{"compound": "Fe7Ni3", "space_group": "P4/mmm", "method": "DFT-r2SCAN", "maximum local magnetic moment [μ_B]": 2.93, "Js [T]": 2.17, "absolute DOS spin polarization at EF [%]": 62, "E(lowest non-FM order) − E(FM) [meV per magnetic atom]": 27, "expt.": "Fe0.7Ni0.3 (alloy, fcc, Fm-3m): saturation moment per atom 1.16 μB (powder, 5 K, 5 μm single-crystal particles, magnetization curve extrapolation)"}
{"compound": "double perovskite LiSm2IrO6", "method": "DFT-r2SCAN", "remark": "4f moments left out", "maximum local magnetic moment [μ_B]": 0.80, "Js [T]": 0.00, "E(lowest non-FM order) − E(FM) [meV per magnetic atom]": -6}
{"compound": "Ti5In2Sb", "space_group": "I4/mcm", "method": "DFT-r2SCAN", "maximum local magnetic moment [μ_B]": 0.86, "Js [T]": 0.00, "absolute DOS spin polarization at EF [%]": 0.00}
{"compound": "Co3Ga2Ge2", "space_group": "Immm", "method": "r2SCAN+rVV10", "maximum local magnetic moment [μ_B]": 0.80, "Js [T]": 0.19, "absolute DOS spin polarization at EF [%]": 3, "E(lowest non-FM order) − E(FM) [meV per magnetic atom]": 12}
{"compound": "Ca4AlZr4Ge7O28", "space_group": "P1", "method": "DFT-r2SCAN", "remark": "the magnetic order is undecided", "maximum local magnetic moment [μ_B]": 0.61, "Js [T]": 0.02, "E(lowest non-FM order) − E(FM) [meV per magnetic atom]": 0.0}
{"compound": "Cu3Mn(IO3)6", "space_group": "P-1", "method": "DFT-r2SCAN", "remark": "the magnetic order is undecided", "maximum local magnetic moment [μ_B]": 4.08, "Js [T]": 0.11, "absolute DOS spin polarization at EF [%]": 100, "E(lowest non-FM order) − E(FM) [meV per magnetic atom]": -7}
{"compound": "GdCrO4", "space_group": "I4_1/amd", "method": "DFT-r2SCAN", "remark": "the magnetic order is undecided", "maximum local magnetic moment [μ_B]": 6.89, "Js [T]": 0.14, "E(lowest non-FM order) − E(FM) [meV per magnetic atom]": 0.0, "expt.": "ordered moment 6.8 μB (for Gd, 2 K, neutron powder diffraction), saturation moment per atom 1.312 μB (powder, 4 K, SQUID magnetometry at 9 T)"}
{"compound": "Fe3Ni13", "space_group": "P-6m2", "method": "DFT-r2SCAN", "maximum local magnetic moment [μ_B]": 3.15, "Js [T]": 1.24, "absolute DOS spin polarization at EF [%]": 64, "E(lowest non-FM order) − E(FM) [meV per magnetic atom]": 35}